Q: What does DFT-r2SCAN give for orthorhombic Y5IrIn2 (space group Pnma, no. 62)?
A: The average Bader charge of Y is 1.46 e, the average Bader charge of Ir is -3.01 e and the average Bader charge of In is -2.13 e.

Q: What does DFT-r2SCAN give for tetragonal Sr2Au4Al3Sn (space group P-4m2, no. 115)?
A: The Au 5d electron count per atom (filled states) is 9.6, the normalized first moment of the occupied Au 5d projected density of states about EF is -5.33 eV, the Al 3p electron count per atom (filled states) is 2.5, the normalized first moment of the occupied Al 3p projected density of states about EF is -3.06 eV, the Sn 5s electron count per atom (filled states) is 1.5 and the normalized first moment of the occupied Sn 5s projected density of states about EF is -7.70 eV.

Q: What does DFT-r2SCAN give for tetragonal LaMg2InGa (space group I4mm, no. 107)?
A: The EFG tensor eigenvalue Vzz for Ga is 2.92 ×10²¹ V/m², the EFG asymmetry (Ga) is 0.00, the magnitude of e²qQ/h at the Ga site is 12.1 MHz and the highest nuclear quadrupole resonance frequency of gallium is 6.04 MHz.

Q: What does DFT-HSE06 give for hexagonal Al4SiC4 (space group P63mc, no. 186)?
A: The theoretical Eg^dir is 2.67 eV and the theoretical band gap including spin-orbit coupling is 1.93 eV.
Experimentally, it has a smallest direct gap of 3.2 eV (hexagonal wurtzite-type Al4SiC4, phase modulated spectroscopic ellipsometry) and a band gap of 2.5 eV (hexagonal wurtzite-type Al4SiC4, phase modulated spectroscopic ellipsometry).

Q: What does DFT-r2SCAN give for Ba2Pt4Zn3In (space group P-4m2)?
A: The plasma frequency is 4.00 eV, the root-mean-square Fermi velocity is 5.79 ×10⁵ m/s, the ρ0 × λ is 19.3 ×10⁻¹⁶ Ω m², the lowest Drude plasma frequency is 2.90 eV, the highest plasma frequency ωp in any direction is 4.45 eV and the ρ × λ (best axis) is 15.7 ×10⁻¹⁶ Ω m².

Q: What does DFT-r2SCAN give for monoclinic HgWO3F2 (space group P21/m, no. 11)?
A: The r2SCAN band gap without spin-orbit coupling is 3.69 eV.

Task: estimate the DFT-HSE06 result for Rb5CuP2 (space group R-3m).
Answer: theoretical bandgap 1.53 eV

Task: estimate the DFT-HSE06 result for K6Na14MgTl18 (space group Pm-3).
Answer: theoretical Eg^dir 0.39 eV and theoretical band gap including spin-orbit coupling 0.00 eV

Task: estimate the r2SCAN+rVV10 result for Th2RuSe (space group R-3m).
Answer: interband contribution to ε2 at 3 eV 17 and interband contribution to ε2 at 5 eV 15

Q: What does r2SCAN+rVV10 give for monoclinic Y4SnSbTe2 (space group P2/m, no. 10)?
A: The Re(ε) at 633 nm is 7.1 and the imaginary part of the dielectric function at 633 nm is 9.7.

Q: What does r2SCAN+rVV10 give for triclinic C11H11N5O4 (space group P-1, no. 2)?
A: The Pugh ratio (K/G) is 2.70, the speed of longitudinal sound waves is 3.87 km/s, the S-wave velocity VS is 1.93 km/s, the Debye-averaged speed of sound is 2.16 km/s, the Debye temperature is 307 K and the theoretical minimum κL is 0.98 W m-1 K-1.

Task: estimate the r2SCAN+U result for K3UI2Cl6 (space group C2/m).
Answer: volume 37.4 Å³/atom

Q: What does DFT-r2SCAN give for PtSn2 (space group P21/c)?
A: The mean interband ε″ (800–2500 nm) is 35.

Task: estimate the DFT-r2SCAN result for orthorhombic La2Cu3Zn5 (space group Ibam, no. 72).
Answer: shortest Cu–Zn distance 2.48 angstrom and shortest La–Cu distance 3.03 angstrom

Task: estimate the r2SCAN+rVV10 result for TlSrInCl6 (space group P-31c).
Answer: ΔE(VB1–VB2) 0.36 eV

Task: estimate the DFT-r2SCAN result for orthorhombic ordered Cs0.5Na0.5Au (space group Pnma, no. 62).
Answer: energy above hull (E_hull) 33 meV/atom, E_coh 2.48 eV per atom, calculated density 7.09 g/cm^3 and formation energy E_f calculated with spin–orbit coupling (SOC) -0.289 eV per atom

Q: What does DFT-r2SCAN give for MgAu2In (space group P2/m)?
A: The unscreened Drude plasma energy is 7.77 eV, the minimum unscreened plasma energy over polarizations is 7.21 eV, the lowest-energy plasmon is 9.71 eV, the LSPR quality factor −ε′/ε″ (λ = 633 nm) is 1.4, the total solar absorptance of an opaque surface is 18 % and the fraction of daylight transmitted by a 10-nm-thick film is 18 %.

Task: estimate the DFT-r2SCAN result for BiNF3 (space group C2/c).
Answer: Bi 6s electron count per atom (filled states) 1.8, occupied Bi 6s band center relative to the valence band maximum -6.85 eV, Bi 6p electron count per atom (filled states) 1.0, occupied Bi 6p band center relative to the valence band maximum -3.26 eV, N 2p electron count per atom (filled states) 3.0 and occupied N 2p band center relative to the valence band maximum -3.66 eV

Q: What does r2SCAN shifted to the HSE06 gap give for trigonal BaZnAsH (space group P3m1, no. 156)?
A: The ordinary-ray index of refraction at a wavelength of 589 nm is 3.98 and the refractive index for 589 nm light polarised parallel to the c-axis is 3.07.

Q: What does r2SCAN+U give for orthorhombic Ba2Mn2O5 (space group Pbam, no. 55)?
A: The Pugh ratio (K/G) is 1.56, the speed of longitudinal sound waves is 6.00 km/s, the S-wave velocity VS is 3.53 km/s, the Debye-averaged speed of sound is 3.91 km/s, the Debye temperature is 481 K and the theoretical minimum κL is 1.2 W m-1 K-1.

Q: What does DFT-r2SCAN give for trigonal Zr3Co8Al (space group P3m1, no. 156)?
A: The Zr 4d electron count per atom (filled states) is 3.2, the normalized first moment of the occupied Zr 4d projected density of states about EF is -2.62 eV, the Co 3d electron count per atom (filled states) is 7.8, the normalized first moment of the occupied Co 3d projected density of states about EF is -2.61 eV, the Al 3p electron count per atom (filled states) is 2.6 and the normalized first moment of the occupied Al 3p projected density of states about EF is -3.49 eV.

Task: estimate the DFT-r2SCAN result for monoclinic Ni2Pt8Cu (space group C2/m, no. 12).
Answer: density of states at the Fermi energy 0.85 per eV per atom

Q: What does DFT-r2SCAN give for tetragonal SrMg2V2O8 (space group I41cd, no. 110)?
A: The magnitude of e²qQ/h at the Mg site is 2.90 MHz, the highest nuclear quadrupole resonance frequency of magnesium is 0.777 MHz, the EFG tensor eigenvalue Vzz for V is -1.94 ×10²¹ V/m², the EFG asymmetry (V) is 0.46, the magnitude of e²qQ/h at the V site is 2.44 MHz and the highest nuclear quadrupole resonance frequency of vanadium is 0.512 MHz.

Task: estimate the DFT-HSE06 result for CsNa3Li12Ge4O16 (space group I4/m).
Answer: theoretical bandgap 5.78 eV

Task: estimate the DFT-r2SCAN result for orthorhombic CoPS (space group Pmn21, no. 31).
Answer: volume 13.4 Å³/atom

Q: What does DFT-r2SCAN give for orthorhombic SrCa6Mg5 (space group Cmmm, no. 65)?
A: The formation energy is -0.03 eV per atom.

Q: What does DFT-r2SCAN give for La4In3Sn (space group I4/mmm)?
A: The interband contribution to ε2 at 0.5 eV is 37, the interband contribution to ε2 at 0.75 eV is 42, the interband contribution to ε2 at 1 eV is 50, the interband contribution to ε2 at 1.25 eV is 37, the interband contribution to ε2 at 1.5 eV is 31 and the interband contribution to ε2 at 2 eV is 19.

Task: estimate the DFT-r2SCAN result for Ca3Zn4Ge4 (space group Immm).
Answer: shortest Zn–Ge distance 2.52 angstrom, shortest Ca–Ge distance 3.06 angstrom and shortest Ca–Zn distance 3.10 angstrom

Task: estimate the r2SCAN+rVV10 result for Cd2SbBr (space group I-42d).
Answer: Cd 4d electron count per atom (filled states) 10, occupied Cd 4d band center relative to the valence band maximum -8.26 eV, Sb 5s electron count per atom (filled states) 1.8, occupied Sb 5s band center relative to the valence band maximum -8.44 eV, Sb 5p electron count per atom (filled states) 4.5 and occupied Sb 5p band center relative to the valence band maximum -1.22 eV

Task: estimate the r2SCAN+rVV10 result for monoclinic RbBiSiS4 (space group P21/c, no. 14).
Answer: ΔE(VB1–VB2) 0.00 eV

Task: estimate the r2SCAN shifted to the HSE06 gap + spin-orbit coupling result for monoclinic Pb7Bi4Se13 (space group C2/m, no. 12).
Answer: long-wavelength limit of the optical refractive index n∞ 4.56, clamped-ion dielectric permittivity ε(∞) 20.8, RI at 589 nm 4.94, Δn (long-wavelength limit) 0.778, birefringence (λ = 589 nm) 0.316 and threshold energy for direct absorption of 1 per micrometer 0.62 eV

Task: estimate the DFT-HSE06 result for trigonal ZrTeSe (space group P3m1, no. 156).
Answer: theoretical bandgap 0.17 eV